{"compound": "rhombohedral MgGeN2", "space_group": "No. 160", "expt.": "MgGeN2 (Pna21): band gap 4.28 eV (film, optical transmittance)", "method": "LDA", "computed direct gap Eg,dir [eV]": 0.406}
{"compound": "hexagonal Cs3AgO", "space_group": "No. 194", "system": "-3% biaxial strain in the (10-10) plane", "method": "PBEsol", "average volume per atom [Å3/atom]": 37}
{"compound": "Hf2Au", "space_group": "I4/mmm", "system": "-0.75% biaxial strain in the (001) plane", "method": "LDA", "mean density of states in a window of roughly ±0.2 eV centred on EF [states/eV per atom]": 0.380, "mean magnitude of the group velocity on the Fermi surface [10⁵ m/s]": 4.983}
{"compound": "vacancy-ordered double perovskite Cs2TeCl6", "system": "-2% biaxial strain in the (001) plane", "method": "PBEsol", "directionally averaged hole effective mass (harmonic mean) [mₑ]": 1.785, "E_strain [meV/atom]": 1.617, "average in-plane stress (tensile positive) [GPa]": -0.436}
{"compound": "C14 Laves phase TiFe2", "space_group": "P63/mmc", "expt.": "volume 12.89 Å³/atom (diffraction)", "method": "RPBE", "remark": "doubtful", "average volume per atom [Å3/atom]": 13}
{"compound": "trigonal Zn3S2Se", "space_group": "No. 156", "system": "+3.6% biaxial strain in the (0001) plane", "method": "PBEsol", "softest optical mode frequency at q = 0 (negative if unstable) [cm^-1]": 42.82, "average electronic part of the relative permittivity": 6.653, "long-wavelength refractive index n∞ averaged over polarisation directions": 2.579}
{"compound": "hexagonal WMo3Se8", "space_group": "No. 187", "method": "HSE06@PBE", "computed E_gap [eV]": 1.3}
{"compound": "Zn3GaAlO6", "space_group": "R3m", "system": "+1.5% uniaxial strain along [0001]", "method": "PBEsol", "average transverse strain [%]": -0.394}
{"compound": "1T-SnSe2", "method": "LDA", "bulk elastic modulus [GPa]": 44}
{"compound": "rhombohedral LuAlO3", "space_group": "No. 160", "method": "PBE", "softest optical mode frequency at q = 0 (negative if unstable) [cm^-1]": 169.5}
{"compound": "Pb3S2Se", "space_group": "P-3m1", "system": "+0.75% uniaxial strain along [0001]", "method": "PBEsol", "average transverse strain [%]": -0.259}
{"compound": "monoclinic CaZrNi4Ge4", "space_group": "No. 12", "system": "-0.5% biaxial strain in the (100) plane", "method": "PBEsol", "average volume per atom [Å3/atom]": 15}